[r2SCAN] monoclinic Li2Ba2BeSi5O14 in P2: density = 3.75 g/cm³, cohesive energy = 6.12 eV/atom
[r2SCAN] monoclinic Mg2AlSi2N5 in Cc: net moment = 0.00 μB per atom
[optB86b-vdW] tetragonal P in I4/mmm: energy of formation = 0.20 eV per atom [experimental value: P (red): formation enthalpy -18.4 kJ/mol (298 K, relative to white phosphorus)]
[PBE0] CsAuBr3 perovskite in I4/mmm: theoretical least direct gap = 2.22 eV, density = 5.09 g/cm³ [experimental value: optical gap 1.6 eV (distorted perovskite, optical reflectivity)]
[r2SCAN] rhombohedral Ti2FeRhSb2 in R3m: volume = 18.4 Å³ per atom
[r²SCAN+rVV10] monoclinic TlScZrS4 in C2/m: energy of formation = -1.66 eV per atom
[r2SCAN] orthorhombic V3NiSb4 in Cmcm: largest atomic moment = 2.16 μB, magnetisation = 0.00 T, size of the spin polarisation at Fermi level = 0.0 %, lead of parallel spins over the best other order = -223 meV per magnetic atom
[HSE06] orthorhombic CsKAuP in Ama2: theoretical band gap = 1.66 eV
[PBE] trigonal La2WO6 in P-3m1: net moment = 0.00 μB per atom
[r²SCAN+U] orthorhombic VO in Amm2: largest atomic moment = 2.15 μB, magnetisation = 0.00 T, lead of parallel spins over the best other order = -450 meV per magnetic atom
[r2SCAN] RbAg3O2 in Cmme: density = 5.17 g/cm³, energy above competing phases = 48 meV/atom, cohesive energy = 2.97 eV/atom
[HSE06] cubic Ba2TbSbO6 in Fm-3m (remark: 4f levels left out): theoretical band gap = 5.90 eV
[r2SCAN] trigonal KBaLaI6 in P312: density = 3.27 g/cm³, energy above competing phases = 58 meV/atom, cohesive energy = 3.41 eV/atom
[r2SCAN] tetragonal NbZnGa2 in I4/mmm: net moment = 0.00 μB per atom
[PET-MAD, by classical dynamics at 300 K] LaYOs4P4 in P4/mmm, temperature: 1600: linear thermal expansion at 300 K in dynamics under a universal potential = 9.6 10⁻⁶/K
[r²SCAN linear response, Monte Carlo] tetragonal RbLiMnTe2 in I-4m2: Néel temperature by linear response = 124 K
[r²SCAN+rVV10] monoclinic Na2CuPdCl6 in P21/m: largest atomic moment = 0.58 μB, magnetisation = 0.00 T, lead of parallel spins over the best other order = -6.3 meV per magnetic atom
[HSE06] Mg2TiO4 in P4122: energy of formation = -3.02 eV per atom [experimental value: Mg2TiO4 (Fd-3m): formation enthalpy -2164 kJ/mol (298 K)]
[PBEsol] trigonal NaCaCrF6 in P-31c (remark: the magnetic order is undecided): largest atomic moment = 2.35 μB, magnetisation = 0.29 T, lead of parallel spins over the best other order = 0.0 meV per magnetic atom
[r2SCAN] GdMgPt2 in Fm-3m: energy of formation = -1.00 eV per atom
[r2SCAN] cubic Fe3NiN in Pm-3m: energy of formation = -0.05 eV per atom
[PBE] cubic CsHgI3 in P4332: density = 2.25 g/cm³, energy above competing phases = 35 meV/atom, cohesive energy = 1.78 eV/atom
[PBE] monoclinic LiMnSn2S6 in C2/m: energy of formation = -0.60 eV per atom
[r2SCAN] tetragonal ZnGeAs2 in P-4m2: volume = 22.5 Å³ per atom [experimental value: ZnGeAs2 (I-42d): volume 22.40 Å³/atom (diffraction)]